- trigonal LaIrCoO6 (space group P312, no. 149): HSE mean atomic volume 12.7 Å³/atom
- CaAl2O4 (space group P6322): GGA-PBEsol mean atomic volume 13.3 Å³/atom [measured: CaAl2O4 (P21/c): volume = 12.76 Å³/atom (diffraction)]
- PdCu4 (space group I4/m): r2SCAN+rVV10 mean atomic volume 12.0 Å³/atom [measured: PdCu4 (P42/m): volume = 12.44 Å³/atom (diffraction)]
- trigonal SnPtS4 (space group P-3m1, no. 164), uniaxial [1-100] strain of +4.5%: PET-OMat-S+D3(BJ) (machine-learned potential) mean atomic volume 20.0 Å³/atom
- rhombohedral cadmium monoxide (CdO) (space group R3m, no. 160): r²SCAN mean atomic volume 16.3 Å³/atom [measured: CdO (Fm-3m): volume = 12.94 Å³/atom (diffraction)]
- tetragonal BaMgSi (space group P4/nmm, no. 129): MACE-MPA-0 (machine-learned potential) mean atomic volume 28.6 Å³/atom [measured: volume = 27.88 Å³/atom (diffraction)]
- tetragonal InTiPt6 (space group P4/mmm, no. 123): rev-vdW-DF2 mean atomic volume 15.8 Å³/atom
- Mg3CdPt4In4 (space group P-43m): GGA-PBEsol mean atomic volume 21.0 Å³/atom
- SrAlGaB2O7 (space group R3), -1.5% biaxial strain in the (0001) plane: r²SCAN mean atomic volume 14.1 Å³/atom
- L12 Pd3Sn (space group Pm-3m), -0.75% biaxial strain in the (111) plane: PET-OMAD-S (machine-learned potential) mean atomic volume 15.5 Å³/atom [measured: unstrained Pd3Sn (Pm-3m): volume = 15.71 Å³/atom (diffraction)]
- rhombohedral K2BeGeCl6 (space group R3, no. 146): r²SCAN mean atomic volume 31.1 Å³/atom
- rhombohedral SnZn4SSe4 (space group R3m, no. 160): HSE mean atomic volume 24.7 Å³/atom
- HgTe (space group F-43m), at 2 GPa: Stillinger-Weber (force field) mean atomic volume 32.2 Å³/atom [measured: HgTe (F-43m) at ambient pressure: volume = 34.01 Å³/atom (diffraction)]
- Sc2SeS (space group R3m): LDA mean atomic volume 18.0 Å³/atom
- tetragonal La2YSnN (space group P4/mmm, no. 123): PET-OMAD-S (machine-learned potential) mean atomic volume 24.5 Å³/atom
- orthorhombic ordered GaAs0.2Sb0.8 (space group Imm2, no. 44): r²SCAN mean atomic volume 27.5 Å³/atom
- Ga4SnSb2Te (space group I-42m), at 8 GPa: LDA mean atomic volume 25.1 Å³/atom
- RbAsH2 (space group Imm2): GGA-PBEsol mean atomic volume 23.5 Å³/atom
- rhombohedral Ti2NSb (space group R3m, no. 160): r2SCAN+SOC mean atomic volume 14.5 Å³/atom
- alpha-GeTe (space group R3m), +1% biaxial strain in the (0001) plane: GGA-PBEsol mean atomic volume 26.5 Å³/atom [measured: unstrained GeTe (Fm-3m): volume = 26.81 Å³/atom (diffraction)]
- tetragonal RbIn4I5 (space group I4/m, no. 87): GGA-PBEsol mean atomic volume 41.2 Å³/atom
- InAl2P3 (space group I-4m2): GGA-PBEsol mean atomic volume 22.0 Å³/atom
- trigonal EuMn2P2 (space group P-3m1, no. 164): HSE (remark: doubtful) mean atomic volume 22.2 Å³/atom
- hexagonal SrMgNI (space group P-6m2, no. 187): PET-OMat-S (machine-learned potential) mean atomic volume 22.3 Å³/atom
- tetragonal TiPd2Cd (space group P4/mmm, no. 123): PET-OMAD-S (machine-learned potential) mean atomic volume 16.1 Å³/atom
- rhombohedral Ga2Al2BP5 (space group R3m, no. 160): r²SCAN mean atomic volume 18.7 Å³/atom
- tetragonal AgCu2GaO4 (space group I-42m, no. 121): MS1 mean atomic volume 11.8 Å³/atom
- rhombohedral Mg2Pb2SnS5 (space group R3m, no. 160), at a pressure of 3 GPa: r2SCANh mean atomic volume 21.6 Å³/atom
- orthorhombic Pt5Pd (space group Cmmm, no. 65): BLYP mean atomic volume 16.6 Å³/atom
- trigonal NbPt2S3Se3 (space group P3m1, no. 156): optB86b-vdW mean atomic volume 20.2 Å³/atom
- cubic barium monotelluride (BaTe) (space group Pm-3m, no. 221): HSE mean atomic volume 37.7 Å³/atom [measured: BaTe (Fm-3m): volume = 42.62 Å³/atom (diffraction)]
- monoclinic Na2LiN9 (space group C2/m, no. 12): SevenNet-l3i5 (machine-learned potential) mean atomic volume 13.8 Å³/atom